formula & symmetry & case & experiment & functional & remark & IP [eV] \\
\hline
ordered InTe₀.₅Se₀.₅ & R3m & sheet, 3 layers & - & PBE+D4 & doubtful & 4.81 \\
ZrSnS₂Se₂ & P2/m & sheet, 2 layers & - & r2SCAN+rVV10 & - & 6.41 \\
Sn₂ZnO₃ & P2₁/m & sheet, 2 layers & - & r2SCAN+D3(BJ) & - & 5.06 \\
Li₄AuCuSb₂(112̄0) & R3m & 11.3 Å film & - & optB88-vdW & - & 3.82 \\
InGaSbAs(112̄0) & R3m & 4.4 Å film & - & DFT-PBE & - & 5.04 \\
Sb₂S₃ & R3̄m & sheet, 1 layer & - & HSEsol & - & 6.18 \\
ordered Cd₀.₇₅Zn₀.₂₅Se(112̄0) & P3m1 & 6.3 Å film & - & HSE06@PBE & - & 6.44 \\
ordered HgS₀.₈Se₀.₂(1 0 0) & I4̄m2 & 6.3 Å film & - & DFT-PBEsol & - & 5.42 \\
GaAl₂Sb₃(112̄0) & P3m1 & 8.7 Å film & - & hybrid DFT (HSE06) & - & 5.20 \\
α-V₂O₅(0 1 0) & - & 11.5 Å film & - & PBE+U & - & 6.34 \\
InP(1 1 0) & - & 10.5 Å film & ionisation energy 5.68 eV (single crystal, (110) face, photoelectric threshold) & HSE06@PBE & - & 5.58 \\
wolframite-type ZnWO₄(0 0 1) & - & 7.4 Å film & - & DFT-PBE & - & 7.59 \\
ordered Si₁.₅Ge₀.₅C(1 0 0) & Imm2 & 6.5 Å film & - & DFT (LDA) & - & 5.18 \\
Cd4SSeTe2 & R3m & (11-20) surface, 11.0 Å film & - & DFT-PBEsol & - & 5.42 \\
CdGa₄As₄S(112̄0) & R3m & 4.0 Å film & - & DFT (LDA) & - & 5.45 \\
Zn3S2Se & Imm2 & (100) surface, 5.8 Å film & - & PBE0@PBE & - & 7.04 \\
BP & P6₃/mmc & sheet, 3 layers & - & DFT (LDA) & - & 5.33 \\
ordered Hf₀.₅Zr₀.₅O₂(1 1 0) & I4₁/a & 5.4 Å film & - & DFT-PBEsol & - & 5.31 \\
BiSbTe₃ & R3m & sheet, 1 layer & - & hybrid DFT (HSE06) & doubtful & 5.43 \\
GeTe & - & (11-20) film, about 10 Å thick, with Pb for the outermost Ge & - & DFT (r2SCAN) & - & 4.01 \\
ZnO(101̄0) & - & 5.7 Å film & ionisation energy 7.82 eV ((10-10) face) & HSE06@PBE & - & 7.39 \\
ordered SnS₁.₅Se₀.₅ & C2/m & sheet, 2 layers & - & DFT (LDA) & - & 6.28 \\
Na₃SbS₄(0 0 1) & I4̄3m & 14.2 Å film & - & HSE06@PBE & - & 6.91 \\
AlScGaN₃(1 1 0) & I4mm & 4.3 Å film & - & PW91 & - & 4.23 \\